Measurements on AlAu (monoclinic B31, P21/m) find a density of 10.7 g/cm³. AlAu (space group P213) was studied in r2SCAN, where its D_calc equals 11.24 g/cc, its avg. NN distance rNN equals 2.606 Å, its a-axis length equals 5.096 Å and its mean Au-site bond distance (CN = 7) equals 2.724 Å.
Hg2SnGeAs4 (space group I-4) was studied in r2SCAN, where its D_calc equals 6.874 g/cc, its avg. NN distance rNN equals 2.528 Å, its a-axis length equals 6.059 Å, its length of lattice vector c equals 11.74 Å and its mean Hg-site bond distance (CN = 4) equals 2.655 Å.
InSc2CuN (space group P4/mmm) was studied in PBEsol, where its D_calc equals 6.000 g/cc, its avg. NN distance rNN equals 2.291 Å, its a-axis length equals 4.369 Å, its length of lattice vector c equals 4.092 Å and its mean Cu-site bond distance (CN = 2) equals 2.046 Å.
Within r2SCAN, SrCaPtCu (space group F-43m) is found to have a D_calc of 6.888 g/cc, an avg. NN distance rNN of 3.116 Å, an a-axis length of 7.195 Å and a mean Cu-site bond distance (CN = 8) of 3.116 Å.
HfSi5C4Ge2 (space group P3m1) was studied in r2SCAN, where its D_calc equals 5.021 g/cc, its avg. NN distance rNN equals 1.979 Å, its a-axis length equals 3.308 Å, its length of lattice vector c equals 17.88 Å and its mean Hf-site bond distance (CN = 3) equals 2.117 Å.
In experiments on ZrO2 (Pca21), a = 5.26, b = 5.068, c = 5.077 Å (diffraction, on the paper's own axes). In experiments on ZrO2 (phase not stated), the density is 5.76 g/cm³. Within r2SCAN, ZrO2 (space group Pca21) is found to have a D_calc of 5.986 g/cc, an avg. NN distance rNN of 2.068 Å, an a-axis length of 5.287 Å, a cell length b of 5.073 Å, a length of lattice vector c of 5.098 Å and a mean Zr-site bond distance (CN = 7) of 2.166 Å.
BaP (space group P-6m2) was studied in r2SCAN, where its D_calc equals 4.131 g/cc, its avg. NN distance rNN equals 2.823 Å, its a-axis length equals 5.081 Å, its length of lattice vector c equals 6.052 Å and its mean Ba-site bond distance (CN = 6) equals 3.315 Å.
Within PBEsol, LuTi2Mn3 (space group P4/mmm) is found to have a D_calc of 8.380 g/cc, an avg. NN distance rNN of 2.589 Å, an a-axis length of 3.050 Å, a length of lattice vector c of 9.279 Å and a mean Lu-site bond distance (CN = 14) of 2.955 Å.
Within r2SCAN, LaAuCo2 (space group R3m) is found to have a D_calc of 9.579 g/cc, an avg. NN distance rNN of 2.635 Å, an a-axis length of 4.130 Å, a length of lattice vector c of 15.97 Å and a mean distance between the Co site and its first-shell neighbors of 2.678 Å.
Be4S3O (space group Amm2) was studied in HSE06, where its D_calc equals 2.415 g/cc, its avg. NN distance rNN equals 1.884 Å, its a-axis length equals 3.271 Å, its cell length b equals 8.103 Å, its length of lattice vector c equals 7.692 Å and its mean O–neighbor distance (4 nearest neighbors) equals 1.774 Å.
Within r2SCAN, ZrHf3Na2N6 (space group Cm) is found to have a D_calc of 8.263 g/cc, an avg. NN distance rNN of 2.225 Å, an a-axis length of 17.57 Å, a cell length b of 3.248 Å, a length of lattice vector c of 5.626 Å and an interaxial angle β in the conventional cell of 108.7 degrees.
Within r2SCAN, Be2Hg3Se5 (space group R3m) is found to have a D_calc of 6.942 g/cc, an avg. NN distance rNN of 2.413 Å, an a-axis length of 4.039 Å, a length of lattice vector c of 51.53 Å and a mean Be-site bond distance (CN = 4) of 2.365 Å.